DFT results

## Sn₂Ag₃Li₃ (space group Pmm2), ε_biax = -3% in the (001) plane
PBE results
volume: 17.8 Å³ per atom

## Ru₃Mo (space group P3m1), [0001] axis strained uniaxially by +1%
PET-OMAD-S (machine-learned potential) results
volume: 13.9 Å³ per atom

## Fe3GaP (space group Pm-3m)
PET-OMat-S (machine-learned potential) results
volume: 14.5 Å³ per atom

## AlGa₂NAs₂ (space group P3m1), ε_biax = +1.5% in the (0001) plane
PET-OMAD-S (machine-learned potential) results
volume: 19.1 Å³ per atom

## tungsten mononitride (WN) (space group P6₃mc)
PBE results
volume: 11.8 Å³ per atom
measured: WN (P-6m2): volume 10.23 Å³/atom (diffraction)

## Ni₂Co₂Ti₃Si₅ (space group Pmm2)
PBE results
volume: 14.2 Å³ per atom

## alpha-HScO₂
PBEsol results
volume: 9.7 Å³ per atom

## Ta₂YLaO₈ (space group P2)
MACE-MPA-0 (machine-learned potential) results
volume: 13.4 Å³ per atom

## La₂NP (space group R-3m), ε_biax = -1% in the (0001) plane
PBE results
volume: 22.6 Å³ per atom

## Zr₂SnBaO₆ (space group P4/mmm)
LDA results
volume: 14.1 Å³ per atom

## copper zinc tin selenide (Cu₂ZnSnSe₄) (space group Fmm2)
PET-OMat-S (machine-learned potential) results
volume: 23.9 Å³ per atom
measured: Cu2ZnSnSe4 (I-42m): volume 22.93 Å³/atom (diffraction)

## TaFeCaSrO₆ (space group F-43m)
MACE-MPA-0 (machine-learned potential) results
volume: 12.8 Å³ per atom

## luzonite-type In₀.₇₅Ga₀.₂₅As (space group P-43m), ε_biax = +1.5% in the (001) plane
PBE results
volume: 28.7 Å³ per atom

## NbLi₃S₄ (space group P-43m)
PET-OMat-S (machine-learned potential) results
volume: 28.2 Å³ per atom

## Sn₈CuPd (space group C222)
MACE-MPA-0 (machine-learned potential) results
volume: 24.6 Å³ per atom

## MnEuO₂ (space group R-3m), ε_biax = -1% in the (0001) plane
PBE results
remark: not the ground state
volume: 13.4 Å³ per atom